Calculated properties

Calculations on Tl2AgSb in Amm2, No. 38 (external pressure of 1 GPa) with r²SCAN yield an electronic density of states near the Fermi level (within about 0.2 eV) of 0.307 states/eV per atom and a mean magnitude of the group velocity on the Fermi surface of 8.242 10⁵ m/s.
Calculations on GaAlSe2 in I4/mcm (+1.5% biaxial strain in the (001) plane) with r²SCAN yield a mean atomic volume of 24.4 Å^3/atom.
With HSE, we obtain for Pt3SiGe4 in Pm, No. 6 a calculated energy gap of 0.00 eV.
With HSE, we obtain for Os2Au5Si in Pbam an electronic density of states near the Fermi level (within about 0.4 eV) of 0.422 states/eV per atom.
With r²SCAN, we obtain for LaY2Co4Sn2 in C2/m, No. 12 an average distance from the Sn site to its 5 nearest neighbors of 2.638 Å.
Calculations on Pd5Pt in P-62m, No. 189 with MACE-MPA-0 (machine-learned potential) (remark: without LO-TO splitting) yield a maximum zone-center phonon frequency (no LO-TO splitting) of 189 cm⁻¹.
With GGA-PBEsol, we obtain for Ag2Cu3 in R-3m, No. 166 (remark: without LO-TO splitting) a maximum zone-center phonon frequency (no LO-TO splitting) of 251 cm⁻¹.
Calculations on NaBaTiBiO6 in F-43m (+1% biaxial strain in the (001) plane) with SCAN+rVV10 yield a mean atomic volume of 13.4 Å^3/atom.
With HSE, we obtain for Rb6Bi2SC4O16 in Fd-3 (remark: doubtful: it includes the strain energy of another functional's geometry) an enthalpy of formation of -1.48 eV/atom.
Calculations on BaSrSbCl in R3m, No. 160 with RPA@r²SCAN yield an enthalpy of formation of -1.80 eV/atom.
Calculations on C10HgMn2O10 in P-1, No. 2 with optPBE-vdW yield an electron band mass of 4.42 m_0.
Calculations on Ta3Mo4 in I4/mmm, No. 139 with GGA-PBEsol yield a mean atomic volume of 16.2 Å^3/atom.
Calculations on MgGe3S2Se2 in R-3m, No. 166 with r²SCAN yield a directionally averaged hole effective mass (harmonic mean) of 0.159 m_0.
With LAK, we obtain for SnGeSSe in P2/m, No. 10 (remark: doubtful: it includes the strain energy of another functional's geometry) an enthalpy of formation of -0.13 eV/atom.
With DFT-LDA, we obtain for CdZnSSe in R3m a calculated lowest direct band-gap energy E_dir of 0.924 eV. In the lab, Cd0.5Zn0.5S0.5Se0.5 (wurtzite, P63mc) shows a band gap of 2.45 eV (film, 300 K, optical transmission).
With PET-OMat-S (machine-learned potential), we obtain for W2CrMn3 in R-3m a mean atomic volume of 12.6 Å^3/atom.